First-principles data

Hg5Te4S [R3m] was studied in r2SCAN+rVV10, where its formation enthalpy equals -0.14 eV atom⁻¹.
Ba3Bi2O6 [I4/mmm] was studied in r2SCAN meta-GGA, where its formation enthalpy equals -2.18 eV atom⁻¹.
Within r2SCAN+U, KFeCr2O8 [C2/m] is found to have a formation enthalpy of -1.80 eV atom⁻¹.
TiPdPtAu [I-4m2] was studied in r2SCAN meta-GGA, where its formation enthalpy equals -0.68 eV atom⁻¹.
ordered HgSe0.2S0.8 [P3m1] was studied in r2SCAN+rVV10, where its formation enthalpy equals -0.20 eV atom⁻¹.
Within r2SCAN+U, Sr4CoSbO8 [Cmmm] is found to have a formation enthalpy of -2.55 eV atom⁻¹.
K2Al2Sb2O7 [P-3m1] was studied in r2SCAN meta-GGA, where its formation enthalpy equals -2.34 eV atom⁻¹.
RbY(SeO3)Cl2 [P-1] was studied in r2SCAN meta-GGA, where its formation enthalpy equals -2.23 eV atom⁻¹.
Within r2SCAN meta-GGA, Mg30CdZnO32 [P4/mmm] is found to have a formation enthalpy of -2.86 eV atom⁻¹.
Within r2SCAN meta-GGA, LiMoS2 [P-1] is found to have a formation enthalpy of -1.14 eV atom⁻¹.
double perovskite Ba2YBiO6 [Fm-3m] was studied in r2SCAN meta-GGA, where its formation enthalpy equals -2.67 eV atom⁻¹.
europium(II) tetraborate [Pmn2_1] was studied in r2SCAN meta-GGA, where its formation enthalpy equals -2.79 eV atom⁻¹.
Within r2SCAN meta-GGA, silver(I) sulfite [P2_1/c] is found to have a formation enthalpy of -0.79 eV atom⁻¹. In the lab, Ag2SO3 (P21/c) shows a formation enthalpy of -490.8 kJ/mol (compiled table of standard values).
C40 tantalum disilicide [P6_222] was studied in r2SCAN meta-GGA, where its formation enthalpy equals -0.46 eV atom⁻¹. Experimentally, TaSi2 (P6222) has a formation enthalpy of -27.9 kcal/mol (298 K).
Within r2SCAN+rVV10, Sb5Se8 [F-43m] is found to have a formation enthalpy of -0.18 eV atom⁻¹.
Within r2SCAN meta-GGA, InNbS2 [P-6m2] is found to have a formation enthalpy of -1.01 eV atom⁻¹.